Computed values

We ran optPBE-vdW on Mg₂Au₄Se₅S₃ [P1] and found that its mean electron mass is 0.89 m_e. We ran DFT (PBEsol) on MgV2O6 [C2/m] (-1.6% biaxial strain in the (001) plane) (remark: doubtful: this method may have relaxed the cell to another structure than the given one; without LO-TO splitting) and found that its top optical phonon is 1003 cm-1. When unstrained MgV2O6 (monoclinic brannerite-type, C2/m) is measured, the highest zone-centre phonon is 922 cm⁻¹ (powder, 300 K, Raman). We ran r²SCAN+SOC on Ca₂SeF₂ [Fmmm] and found that its volume is 17.5 Å³/atom. When KCdBiCl₆ [P312] is calculated with r2SCAN meta-GGA, the lowest optical phonon at the zone centre (negative if imaginary) is 35.22 cm⁻¹, the mean electronic relative permittivity is 2.995, the long-wavelength refractive index (mean over directions) is 1.730 and the birefringence (extraordinary less ordinary index) is -0.146. We ran HSE06 hybrid DFT on NbMoGe₂Si₂ [Amm2] (remark: without LO-TO splitting) and found that its top optical phonon is 340 cm-1. We ran GFN1-xTB (tight binding) on In₂Al₃P₄As [R3m] and found that its shear modulus (Hill average) is 25.49 GPa, its Young's modulus (Hill average) is 67.83 GPa, its elastic constant C11 is 101.8 GPa, its elastic constant C12 is 49.29 GPa, its elastic constant C13 is 43.30 GPa and its elastic constant C33 is 125.9 GPa. When YZnAsO [R3̄m] is calculated with MACE-MPA-0 (machine-learned potential), the elastic constant C44 is 41.82 GPa, the Poisson's ratio (Hill average) is 0.288, the longitudinal speed of sound in a polycrystal is 5.078 km/s, the transverse speed of sound in a polycrystal is 2.770 km/s and the elastic Debye temperature is 351.3 K. We ran BEEF-vdW on CuTlO₂ [R3̄m] and found that its lowest optical phonon at the zone centre (negative if imaginary) is 99.74 cm⁻¹. We ran PBEsol+DMFT on TaNbW₂B₂ [Pm] and found that its largest lasting moment of a d shell in the paramagnet is 0.069 μB, its largest instantaneous moment of a d shell is 1.672 μB and its mass enhancement of the quasiparticles is 1.018. When Ga₅PAsSb₃ [R3m] (+1.6% (101̄0) biaxial strain, out-of-plane dimension fixed) is calculated with r²SCAN0+SOC, the energy relative to the unstrained cell is 6.791 meV/atom and the mean in-plane stress, positive in tension is 2.573 GPa. We ran DFT (PBEsol) on BaLa₂ZnTe₅ [I4/mcm] (remark: doubtful: the gap is so narrow that the bands may be crossed or inverted) and found that its calculated smallest direct gap is 0.081 eV. We ran r2SCAN meta-GGA on CaZn₃Ge [I4mm] (remark: doubtful: it relaxed to a cell whose proportions differ from the given one's by over 8%) and found that its energy of formation is -0.38 eV/atom.